First-principles data

Compound & Symmetry & experimental value & Functional & Average volume per atom [Å3/atom] \\
\hline
CsCl-type cesium auride & Pm-3m & volume 38.60 Å³/atom (293 K, diffraction) & DFT (r2SCAN) & 39 \\
V$_{2}$AlAs$_{3}$ & P6$_{3}$/mcm & - & r2SCAN+rVV10 & 17 \\
barium sulfate & I4$_{1}$/amd & BaSO4 (Pnma): volume 14.45 Å³/atom (diffraction) & DFT (r2SCAN) & 14 \\
Ag$_{2}$W$_{6}$O$_{19}$ & Cmc2$_{1}$ & - & hybrid DFT (HSE06) & 14 \\
LiBaAs & P-6m2 & - & r2SCAN+rVV10 & 27 \\
GeIrO$_{4}$ & R-3m & - & DFT (r2SCAN) & 12 \\
SrLa2NiTe5 & P1 & - & DFT (r2SCAN) & 31 \\
BaLaO$_{2}$ & Pm & - & DFT (r2SCAN) & 23 \\
Cr$_{2}$MnGe & P4/mmm & - & DFT (r2SCAN) & 14 \\
CuZnNiO$_{3}$ & P-1 & - & r2SCAN+U & 10 \\
Sc2Ta2N & I4122 & - & DFT (r2SCAN) & 17 \\
Cu2GaGe & R-3m & - & DFT (r2SCAN) & 15 \\
CuAuGeSe$_{3}$ & Fdd2 & - & r2SCAN+rVV10 & 23 \\
BiSc$_{3}$O$_{6}$ & P2$_{1}$/c & - & r2SCAN+rVV10 & 13 \\
Mg2SnF6 & P-31m & - & DFT (r2SCAN) & 14 \\
Ga$_{2}$B & P2 & - & DFT (r2SCAN) & 15 \\
Pt$_{3}$Ge & I4/mcm & - & DFT (r2SCAN) & 15 \\
InBS$_{3}$ & P6$_{1}$ & - & r2SCAN+rVV10 & 19 \\
Cr$_{2}$Mo$_{4}$O$_{9}$ & P-3 & - & r2SCAN+U & 11 \\
Sr$_{2}$HfS$_{4}$ & Pbam & - & r2SCAN+rVV10 & 25 \\
RaBiO$_{3}$ & I4/m & - & DFT (r2SCAN) & 17 \\
Ni$_{3}$Cu$_{3}$Te & C2/m & - & DFT (r2SCAN) & 14 \\
CuNiFeKrS$_{4}$ & P2$_{1}$/m & - & r2SCAN+rVV10 & 23 \\
Mn$_{2}$Sc$_{2}$S$_{5}$ & C2/m & - & r2SCAN+rVV10 & 19 \\
SrCl2 & Pnnm & SrCl2 (Fm-3m): volume 28.30 Å³/atom (diffraction) & DFT (r2SCAN) & 33 \\
Mg$_{2}$HgO$_{3}$ & P-1 & - & r2SCAN+rVV10 & 12 \\
Ga$_{2}$MoO$_{6}$ & Pbcn & - & DFT (r2SCAN) & 10 \\
CoGaSb2 & No. 19 & - & r2SCAN+rVV10 & 22 \\
AgGeF$_{3}$ & P1 & - & DFT (r2SCAN) & 14 \\
Li$_{2}$PO$_{3}$F & R-3 & - & DFT (r2SCAN) & 12 \\
Be2Sc3O2N3 & Cmc21 & - & DFT (r2SCAN) & 10 \\
CoTiW$_{2}$S$_{6}$ & Cmcm & - & r2SCAN+rVV10 & 16 \\